ScBi2TiO6 (R3, #146) was studied in DFT-PBE, where its lattice constant a equals 5.807 Å, its lattice constant c equals 13.64 Å, its density equals 7.590 g/cm³, its mean distance to the nearest neighbour equals 2.089 Å, its shortest distance from Bi to its first shell of neighbours equals 2.318 Å and its longest distance from Bi to its first shell of neighbours equals 2.680 Å. Mo2S3Se (P3m1, #156) (+1.5% uniaxial deformation along [1-100]) was studied in PBE+D3(BJ), where its lattice constant a equals 3.213 Å, its lattice constant c equals 12.22 Å, its density equals 5.630 g/cm³, its mean distance to the nearest neighbour equals 2.422 Å, its shortest distance from S to its first shell of neighbours equals 2.398 Å and its longest distance from S to its first shell of neighbours equals 2.420 Å. Sn4SiC3 (Pmm2, #25) (under an applied pressure of 0.5 GPa) was studied in rVV10, where its lattice constant a equals 3.014 Å, its lattice constant b equals 3.555 Å, its lattice constant c equals 14.45 Å, its density equals 5.783 g/cm³, its mean distance to the nearest neighbour equals 2.235 Å and its shortest distance from Sn to its first shell of neighbours equals 2.125 Å. Within DFT-PBE, BaYbPBr (R3m, #160) is found to have a lattice constant a of 4.445 Å, a lattice constant c of 22.55 Å, a density of 5.441 g/cm³ and a mean distance to the nearest neighbour of 3.038 Å. RuCoNi2Si8 (P4mm, #99) was studied in DFT-PBE, where its lattice constant a equals 3.835 Å, its lattice constant c equals 11.12 Å, its density equals 5.096 g/cm³, its mean distance to the nearest neighbour equals 2.339 Å, its shortest distance from Si to its first shell of neighbours equals 2.297 Å and its longest distance from Si to its first shell of neighbours equals 3.052 Å. Within PBE+U, Ni2ReO6 (P42/mnm, #136) is found to have a lattice constant a of 4.651 Å and a lattice constant c of 8.953 Å. ZrMoN2 (R-3m, #166) was studied in DFT-r2SCAN, where its lattice constant a equals 3.198 Å, its lattice constant c equals 14.98 Å, its density equals 8.081 g/cm³ and its mean distance to the nearest neighbour equals 2.228 Å. Within PBE+D3(BJ), NbMo3S7Se (P3m1) is found to have a lattice constant a of 3.201 Å, a lattice constant c of 24.13 Å, a density of 5.304 g/cm³, a mean distance to the nearest neighbour of 2.426 Å, a shortest distance from Nb to its first shell of neighbours of 2.443 Å and a longest distance from Nb to its first shell of neighbours of 2.445 Å. β-Y2Si2O7 (C2/m, #12) was studied in DFT-PBE, where its lattice constant a equals 6.914 Å, its lattice constant b equals 9.063 Å, its lattice constant c equals 4.782 Å, its density equals 3.920 g/cm³, its mean distance to the nearest neighbour equals 1.756 Å and its β of the conventional cell equals 102.0 °. Experiment gives it a = 6.9, b = 8.98, c = 4.72 Å (on the paper's own axes) and a density of 4.05 g/cm³ (keiviite, monoclinic, thortveitite group). Ga2NAs (R3m, #160) was studied in DFT-PBE, where its lattice constant a equals 3.635 Å, its lattice constant c equals 18.28 Å, its density equals 5.438 g/cm³, its mean distance to the nearest neighbour equals 2.117 Å, its shortest distance from Ga to its first shell of neighbours equals 1.967 Å and its longest distance from Ga to its first shell of neighbours equals 2.165 Å. Within DFT-r2SCAN, HfSn3O8 (Cmmm, #65) (under an applied pressure of 4.5 GPa) is found to have a lattice constant a of 7.192 Å, a lattice constant b of 10.08 Å, a lattice constant c of 3.530 Å, a density of 8.601 g/cm³, a mean distance to the nearest neighbour of 2.171 Å and a shortest distance from Hf to its first shell of neighbours of 2.167 Å. Au3Cu3Sn2 (Pm) was studied in DFT-PBE, where its lattice constant a equals 5.825 Å, its lattice constant b equals 4.506 Å, its lattice constant c equals 5.825 Å, its density equals 12.11 g/cm³, its mean distance to the nearest neighbour equals 2.724 Å and its β of the conventional cell equals 114.0 °. Within DFT-PBE, SnSiGe2 (P3m1, #156) is found to have a lattice constant a of 4.157 Å, a lattice constant c of 6.894 Å, a density of 4.700 g/cm³ and a mean distance to the nearest neighbour of 2.497 Å. MgTiNi2Bi2 (R3m, #160) (-1% isotropic strain within the (0001) plane) was studied in DFT-PBEsol, where its lattice constant a equals 4.250 Å, its lattice constant c equals 21.31 Å, its density equals 9.081 g/cm³, its mean distance to the nearest neighbour equals 2.576 Å, its shortest distance from Mg to its first shell of neighbours equals 2.646 Å and its longest distance from Mg to its first shell of neighbours equals 3.031 Å. Fe6CoPt (P4/mmm) (+3% biaxial strain in the (001) plane) was studied in DFT-PBEsol, where its lattice constant a equals 4.166 Å, its lattice constant c equals 5.547 Å, its density equals 10.16 g/cm³, its mean distance to the nearest neighbour equals 2.484 Å, its shortest distance from Fe to its first shell of neighbours equals 2.466 Å and its longest distance from Fe to its first shell of neighbours equals 2.946 Å. Pb2ZrSnO6 (P4/mmm, #123) was studied in DFT-PBEsol, where its lattice constant a equals 4.122 Å, its lattice constant c equals 8.159 Å, its density equals 8.629 g/cm³ and its mean distance to the nearest neighbour equals 2.210 Å. Within DFT-PBE, ZnV2O6 (C2/m, #12) (+1.6% isotropic strain within the (100) plane) (remark: doubtful: this method may have relaxed the cell to another structure than the given one) is found to have a lattice constant a of 9.763 Å, a lattice constant b of 3.626 Å, a lattice constant c of 7.080 Å, a density of 3.535 g/cm³, a mean distance to the nearest neighbour of 1.753 Å and a shortest distance from V to its first shell of neighbours of 1.661 Å. Experiment gives unstrained ZnV2O6 (C2) a density of 4.38 g/cm³ (single crystal, X-ray density). Within DFT-PBEsol, ZrTaNb2N4 (P3m1, #156) is found to have a lattice constant a of 2.995 Å, a lattice constant c of 11.04 Å, a density of 9.950 g/cm³ and a mean distance to the nearest neighbour of 2.194 Å. T′-Pr2CuO4 (I4/mmm) (-0.5% biaxial strain in the (001) plane) was studied in DFT-PBE, where its lattice constant a equals 3.950 Å, its lattice constant c equals 11.96 Å, its density equals 7.284 g/cm³, its mean distance to the nearest neighbour equals 2.182 Å, its shortest distance from Cu to its first shell of neighbours equals 1.975 Å and its longest distance from Cu to its first shell of neighbours equals 1.975 Å. When unstrained Pr2CuO4 (I4/mmm) is measured, a = 3.961, c = 12.22 Å (298 K, powder XRD). beta′-MgAg was studied in DFT-PBEsol, where its lattice constant a equals 3.282 Å, its density equals 6.208 g/cm³ and its mean distance to the nearest neighbour equals 2.842 Å. Experiment gives MgAg (Pm-3m) a = 3.311 Å (B2) and a density of 6.013 g/cm³ (beta', single crystal, 350 K). Within DFT-PBE, W5GeSi9 (Fmm2, #42) is found to have a lattice constant a of 4.587 Å, a lattice constant b of 22.93 Å, a lattice constant c of 7.904 Å, a density of 9.945 g/cm³ and a mean distance to the nearest neighbour of 2.611 Å. Within DFT-PBEsol, orthorhombic BaTiO3 (+1% isotropic strain within the (001) plane) is found to have a lattice constant a of 3.994 Å, a lattice constant b of 5.711 Å, a lattice constant c of 5.645 Å, a density of 6.015 g/cm³, a mean distance to the nearest neighbour of 2.072 Å and a shortest distance from Ba to its first shell of neighbours of 2.741 Å. When BaTiO3 (Amm2) is measured, a = 3.981, b = 5.671, c = 5.69 Å (diffraction, on the paper's own axes). When unstrained BaTiO3 (tetragonal, P4mm) is measured, the density is 6000 kg/m³, or 6 g/cm³. Within PBE+D3(BJ), Ru2Cl3Br3 (Pm, #6) is found to have a lattice constant a of 6.296 Å, a lattice constant b of 5.731 Å, a lattice constant c of 10.86 Å, a density of 4.647 g/cm³, a mean distance to the nearest neighbour of 2.412 Å and a β of the conventional cell of 91.05 °. Within DFT-r2SCAN, Cd3SSeTe (P3m1, #156) is found to have a lattice constant a of 4.376 Å, a lattice constant c of 10.74 Å, a density of 5.368 g/cm³, a mean distance to the nearest neighbour of 2.635 Å, a shortest distance from Se to its first shell of neighbours of 2.663 Å and a longest distance from Se to its first shell of neighbours of 2.671 Å. Within rev-vdW-DF2, ScGe2InTe5 (P3m1, #156) (under an applied pressure of 2 GPa) is found to have a lattice constant a of 4.069 Å, a lattice constant c of 17.37 Å, a density of 6.286 g/cm³, a mean distance to the nearest neighbour of 2.851 Å, a shortest distance from Ge to its first shell of neighbours of 2.786 Å and a longest distance from Ge to its first shell of neighbours of 2.793 Å. Cd4CuGaO6 (P2/m) (at 4.5 GPa) was studied in DFT-PBEsol, where its lattice constant a equals 5.519 Å, its lattice constant b equals 3.204 Å, its lattice constant c equals 7.890 Å, its density equals 8.085 g/cm³, its mean distance to the nearest neighbour equals 2.156 Å and its shortest distance from Ga to its first shell of neighbours equals 1.940 Å. Within r²SCAN+D3(BJ), TaPtS4 (P2/m, #10) (under an applied pressure of 0.5 GPa) is found to have a lattice constant a of 5.599 Å, a lattice constant b of 3.504 Å, a lattice constant c of 5.991 Å, a density of 7.124 g/cm³, a mean distance to the nearest neighbour of 2.420 Å and a shortest distance from Ta to its first shell of neighbours of 2.429 Å. Within PBE+U, Rb5GdMo4O16 (P2/m) is found to have a lattice constant a of 8.172 Å, a lattice constant b of 6.232 Å, a lattice constant c of 10.06 Å and a β of the conventional cell of 106.4 °. Pd2Ge (P63/mmc) (at 15 GPa) was studied in DFT-PBEsol, where its lattice constant a equals 4.187 Å, its lattice constant c equals 5.388 Å, its density equals 11.59 g/cm³, its mean distance to the nearest neighbour equals 2.510 Å and its mean distance from the Pd site to its first shell of neighbours equals 2.714 Å. In experiments on Pd2Ge (Fe2P type, P-62m) at ambient pressure, the density is 10.69 g/cm³ (X-ray density). Ba2ZrTiO6 (P4/mmm, #123) was studied in DFT-PBE, where its lattice constant a equals 4.147 Å, its lattice constant c equals 8.223 Å, its density equals 5.984 g/cm³ and its mean distance to the nearest neighbour equals 2.196 Å. Ag2NiSn (Pmmn, #59) was studied in DFT-PBEsol, where its lattice constant a equals 4.545 Å, its lattice constant b equals 5.504 Å, its lattice constant c equals 5.161 Å, its density equals 10.11 g/cm³, its mean distance to the nearest neighbour equals 2.716 Å and its shortest distance from Ni to its first shell of neighbours equals 2.686 Å. Nd2NiO4 (Fmmm, #69) (under an applied pressure of 5 GPa) was studied in DFT-PBEsol, where its lattice constant a equals 5.222 Å, its lattice constant b equals 5.274 Å, its lattice constant c equals 12.09 Å, its density equals 8.204 g/cm³, its mean distance to the nearest neighbour equals 2.048 Å and its shortest distance from Nd to its first shell of neighbours equals 2.250 Å.